DFT results

When Zr5C2N3 (R-3m) is calculated with PET-OMAD-S (machine-learned potential), the lowest zone-center optical phonon frequency (negative if imaginary) is 104.6 cm⁻¹.
We ran GGA-PBE on CoHfSi2 (Pmma, No. 51) and found that its crystal density is 8.141 g/cm3, its avg. NN distance rNN is 2.439 Å, its a-axis length is 7.231 Å, its unit-cell parameter b is 3.477 Å, its c-axis length is 4.764 Å and its mean distance between the cobalt site and the 6 closest atoms is 2.454 Å.
We ran GGA-PBEsol on AlGa2N3 (Imm2, No. 44) (+2% uniaxial deformation along [010]) and found that its lowest zone-center optical phonon frequency (negative if imaginary) is 176.4 cm⁻¹, its mean clamped-ion dielectric constant is 5.486 and its isotropically averaged refractive index n(λ → ∞) is 2.342.
We ran GGA-PBE on LaNi2B2C (I4/mmm) (on the lattice of LuNi2B2C) and found that its calculated band gap is 0.0 eV.
When Nb7Pt6 (R-3m, No. 166) is calculated with GGA-PBEsol, the calculated band gap is 0.0 eV.
When Ni2PdIn3 (Cmmm) (+1% biaxial strain in the (001) plane) is calculated with r²SCAN, the density of states N(E) averaged over approximately EF ± 0.2 eV is 0.490 states/eV per atom, the total energy per atom referenced to zero strain is 2.715 meV per atom and the average of the two in-plane principal stresses (tension taken as positive) is 2.294 GPa.
We ran GGA-PBEsol on CuMn2SSe2 (P3m1, No. 156) and found that its crystal density is 6.106 g/cm3, its avg. NN distance rNN is 2.491 Å, its a-axis length is 3.591 Å, its c-axis length is 8.852 Å and its mean distance between the copper site and the 3 closest atoms is 2.408 Å.
We ran GGA-PBEsol on ClHNa2 (R-3m, No. 166) ((0001) plane strained biaxially by -1.6%) and found that its a-axis length is 3.662 Å, its c-axis length is 18.48 Å, its crystal density is 1.914 g/cm3, its avg. NN distance rNN is 2.566 Å, its smallest first-neighbour distance of hydrogen is 2.513 Å and its distance from hydrogen to the furthest atom in its first coordination sphere is 2.513 Å.
When HfNi2Si2 (I4/mmm, No. 139) is calculated with WC, the density of states N(E) averaged over approximately EF ± 0.2 eV is 0.530 states/eV per atom.
We ran HSE06@PBE on stannous fluoride (Fm-3m, No. 225) (in the PbF2 lattice) and found that its calculated band gap is 4.4 eV.
When LiNRu (P63mc, No. 186) (+2.4% biaxial strain parallel to (0001), zero out-of-plane strain) is calculated with GGA-PBE, the total energy per atom referenced to zero strain is 19.25 meV per atom and the average of the two in-plane principal stresses (tension taken as positive) is 9.843 GPa.
We ran MACE-MPA-0 (machine-learned potential) on Al4C5HfZr (R3m, No. 160) and found that its elastic constant C44 is 103.6 GPa.
We ran SCAN on MnNbSi (P-62m, No. 189) ((0001) plane strained biaxially by +3%) and found that its net magnetic moment μ is 0.8 μ_B/atom.
Experimentally, MgTiO3 (R-3) has a volume of 10.25 Å³/atom (diffraction). When magnesium titanate (R3m, No. 160) is calculated with r²SCAN, the mean atomic volume is 12 A^3/atom.
We ran SevenNet-0 (machine-learned potential) on MnNi6V (Pmm2, No. 25) and found that its lowest zone-center optical phonon frequency (negative if imaginary) is 133.9 cm⁻¹.
When a sheet of molybdenum trioxide (biaxially strained in plane by -2%) is calculated with WC, the EA is 7.0 eV.
When a sheet of ordered HfSe1.5S0.5 (uniaxial strain εxx = -1.6%, x ∥ shortest lattice vector) is calculated with revTPSS, the hole effective mass (harmonic mean over directions) is 0.174 mₑ.
When Si2P2O (Cmc21) (+2% biaxial strain in the (001) plane) is calculated with MACE-MPA-0 (machine-learned potential), the total energy per atom referenced to zero strain is 5.826 meV per atom and the average of the two in-plane principal stresses (tension taken as positive) is 2.326 GPa.
We ran PET-OMAD-S+D3(BJ) (machine-learned potential) on ordered PbZr0.5Ti0.5O3 (P4mm, No. 99) (uniaxially strained by -3% along [110], zero transverse strain) and found that its total energy per atom referenced to zero strain is 9.482 meV per atom and its uniaxial normal stress (compression negative) is -7.978 GPa.
When Ti3Bi (P63/mmc) (+1% biaxial strain in the (0001) plane) is calculated with GGA-PBE, the density of states N(E) averaged over approximately EF ± 0.2 eV is 1.606 states/eV per atom, the total energy per atom referenced to zero strain is 1.872 meV per atom and the average of the two in-plane principal stresses (tension taken as positive) is 1.636 GPa.
We ran GFN1-xTB (tight binding) on ordered Ga0.5Al0.5As (P3m1, No. 156) ((0001) plane strained biaxially by +2%) (remark: without LO-TO splitting) and found that its highest Γ-point phonon frequency is 313 cm⁻¹.
When Ti3HfCN3 (Amm2) (+0.75% biaxial strain in the (100) plane) is calculated with WC, the density of states N(E) averaged over approximately EF ± 0.2 eV is 0.377 states/eV per atom.
When Na4O4V (I-4, No. 82) is calculated with GGA-PBEsol, the ΔHf is -1.9 eV per atom.
We ran r²SCAN on Sc2LuAlO6 (P-6m2) and found that its mean atomic volume is 12 A^3/atom.
We ran GGA-PBE on BaMn2O6Pb (P-6m2, No. 187) and found that its ΔHf is -1.9 eV per atom.
When MnO9P2Sr2 (P21/m, No. 11) is calculated with PBE+U, the a-axis length is 8.117 Å, the unit-cell parameter b is 5.660 Å, the c-axis length is 8.905 Å and the lattice parameter β (conventional cell) is 115.9 °.
We ran GLLB-SC on Hf3S8Sn (I-42m, No. 121) and found that its calculated Eg (direct) is 2.287 eV.
When ZrPI (P3m1) is calculated with vdW-DF2, the calculated Eg (direct) is 1.792 eV.
When N3Sc2Y (P-3m1, No. 164) is calculated with PET-MAD-S 1.6+D3(BJ) (machine-learned potential), the isotropic shear modulus μ (Hill approximation) is 149.6 GPa, the Young's modulus E in the Hill approximation is 349.7 GPa, the elastic constant C11 is 366.0 GPa, the elastic constant C12 is 79.78 GPa, the elastic constant C13 is 75.97 GPa and the elastic constant C33 is 390.9 GPa.
We ran GGA-PBEsol on ordered NaBr0.75Cl0.25 (Pm-3m, No. 221) and found that its hole effective mass (harmonic mean over directions) is 0.996 mₑ.
When ordered NbAs0.25P0.75 (C2, No. 5) ((010) plane strained biaxially by +2%) is calculated with GGA-PBEsol, the distance from niobium to the furthest atom in its first coordination sphere is 2.590 Å and the out-of-plane strain ε⊥ for the (010) orientation is -1.747 %.
When MgSi2 (P-3m1, No. 164) is calculated with WC, the lowest zone-center optical phonon frequency (negative if imaginary) is 137.7 cm⁻¹.